Simulation summary

[TASK] Zn2GeS4 (I-4, no. 82): calculated band-gap energy = 3.11 eV
[DD-RSH-CAM with spin-orbit coupling] α-germanium monosulfide: calculated band-gap energy = 1.72 eV [experimental value: band gap = 1.65 eV (orthorhombic, direct)]
[DFT-HSE06] Nb3GaN (Cmcm, no. 63): calculated band-gap energy = 0.00 eV
[r²SCAN+U] BaMo2(PO4)3 (Cc): calculated band-gap energy = 1.08 eV
[DFT-HSE06] sodium dimolybdate (Na2Mo2O7) (Cmce, no. 64): calculated band-gap energy = 4.73 eV
[DD-r²SCANH with spin-orbit coupling] ZnHfN2 (P3m1, no. 156): calculated band-gap energy = 3.49 eV
[DFT-HSE06] CdAl4As4S (P1, no. 1): calculated band-gap energy = 2.46 eV
[DFT-r2SCAN] Rb2Au3In (Pmma, no. 51): calculated band-gap energy = 0.00 eV
[DFT-HSE06] KSn3As3 (Pnma, no. 62): calculated band-gap energy = 0.87 eV
[DFT-HSE06] Na2VO3 (C2/c, no. 15): calculated band-gap energy = 2.98 eV
[G0W0 with spin-orbit coupling] magnesium tantalate (MgTa2O6) (Pnma, no. 62): calculated band-gap energy = 5.47 eV [experimental value: MgTa2O6 (P42/mnm): optical gap = 4.28 eV (at an unstated temperature, from the absorption edge in transmission, on a single crystal)]
[DFT-HSE06] Zn2InCr3S8 (R-3m, no. 166): calculated band-gap energy = 2.49 eV
[DFT-HSE06] Mg2Ga2SeS4 (P-3m1, no. 164): calculated band-gap energy = 1.34 eV
[DFT-HSE06] MgRuO4 (P2/c): calculated band-gap energy = 1.37 eV
[DFT-HSE06] Ag2InGaSe4 (I-42m): calculated band-gap energy = 0.81 eV [experimental value: AgGa0.5In0.5Se2 (alloy, I-42d): band gap = 1.4 eV (optical transmission edge)]
[DFT-HSE06] Mg2Ge3O8 (C2/m, no. 12): calculated band-gap energy = 5.28 eV